Simulation summary

DD-RSH-CAM run on Al3GaN4 (Amm2, no. 38) finished: calculated smallest direct gap = 5.290 eV; vs experimental value: Al0.75Ga0.25N (alloy, wurtzite, P63mc): band gap = 5.25 eV (film, 300 K, deep-UV photoluminescence)